Simulation summary

When monoclinic yttrium tantalate (space group P21) (+2% biaxial strain in the (001) plane) is calculated with revPBE, the mean electron mass is 1.30 electron masses.
When monoclinic Hf5N6Ti (space group P2/m) is calculated with DFT (r2SCAN), the density of states within about 0.4 eV of the Fermi level is 0.312 states/eV per atom.
We ran DFT (PBE) on rhombohedral GaO4TlZn (space group R3m) and found that its volume is 12.7 Å³ per atom.
We ran GFN1-xTB (tight binding) on trigonal As3In4Sb (space group P3m1) (-1.6% biaxial strain in the (0001) plane) and found that its volume is 29.1 Å³ per atom.
When tetragonal Cl2LiNa (space group P4/mmm) is calculated with DFT-LDA, the elastic Debye temperature is 382.1 K.
When monoclinic N5Nb3TaV (space group Cm) (-1.2% biaxial strain in the (001) plane) is calculated with DFT (PBEsol), the density of states within about 0.2 eV of the Fermi level is 0.131 states/eV per atom, the energy relative to the unstrained cell is 7.021 meV/atom and the mean in-plane stress, positive in tension is -9.124 GPa.
When K2AgCoF6 (space group Fm-3m) is calculated with SevenNet-0 (machine-learned potential), the bulk modulus is 42 GPa.
When rhombohedral MgSb2Sn (space group R3m) is calculated with DFT-LDA, the volume is 33.4 Å³ per atom.
When orthorhombic GeO2Sn (space group Pmc21) is calculated with rev-vdW-DF2, the density is 5.313 g/cm³, the mean distance to the nearest neighbour is 1.988 Å, the lattice constant a is 3.235 Å, the lattice constant b is 4.650 Å, the lattice constant c is 9.281 Å and the mean distance from the O site to its 3 nearest neighbours is 2.061 Å.
When tetragonal AsCoCr (space group P4/nmm) (+3% biaxial strain in the (001) plane) is calculated with DFT (PBEsol), the net moment is 0.73 μB per atom.
We ran PBE+D3(BJ) on ZrSe2 (space group Pa-3) and found that its energy relative to the P42/nmc structure is 33.93 meV/atom.
When Pb2P2S7 (space group C2) (+1% uniaxial strain along [001], other dimensions held) is calculated with HSE06@PBE, the theoretical band gap is 2.42 eV.
We ran MACE-MPA-0 (machine-learned potential) on rhombohedral AgAs2CoSi2 (space group R3m) and found that its lowest optical phonon at the zone centre (negative if imaginary) is -47.63 cm⁻¹.
When hexagonal CCaFKO3 (space group P-6m2) (-1% biaxial strain in the (0001) plane) is calculated with DFT (r2SCAN), the volume is 14.1 Å³ per atom. As measured, unstrained CCaFKO3 (P-6m2) has a volume of 14.34 Å³/atom (295 K, diffraction).
When hexagonal P2Sc (space group P6/mmm) is calculated with DFT (PBEsol), the volume is 16.2 Å³ per atom.
When monoclinic CGe8Si7 (space group Cm) is calculated with DFT (r2SCAN), the density of states within about 0.4 eV of the Fermi level is 0.062 states/eV per atom.
When a sheet of Al2SeS is calculated with HSE06@PBE, the theoretical band gap is 2.82 eV.
When orthorhombic Mn2SSe (space group C222) is calculated with DFT (PBE), the largest spin moment on one atom is 4.051 μB.
When cubic AuGa3 (space group Pm-3n) (at 2.5 GPa) is calculated with DFT (r2SCAN), the volume is 17.1 Å³ per atom.
We ran PET-OMat-S (machine-learned potential) on cubic SSc4Se3 (space group Pm-3m) (remark: without LO-TO splitting) and found that its top optical phonon is 245 cm⁻¹.
We ran HSE06@PBE on monoclinic silver carbonate (space group C2/m) (at 5 GPa) and found that its theoretical band gap is 1.83 eV. When Ag2CO3 (monoclinic, P21/m) at ambient pressure is measured, the band gap is 2.5 eV.
We ran optB88-vdW on cubic barium zirconate (space group Pm-3m) (+2% biaxial strain in the (111) plane, other dimensions held) and found that its energy relative to the unstrained cell is 13.48 meV/atom and its mean in-plane stress, positive in tension is 6.788 GPa.
When hexagonal tungsten phosphide (space group P-6m2) is calculated with rVV10, the theoretical band gap is 0.00 eV. Measurements on WP (B31, Pnma) find a band gap of 0 eV (a metal, no gap).
When orthorhombic BaBiClO2 (space group Cmcm) (-2% biaxial strain in the (001) plane) is calculated with DFT-LDA (remark: without LO-TO splitting), the top optical phonon is 561 cm⁻¹.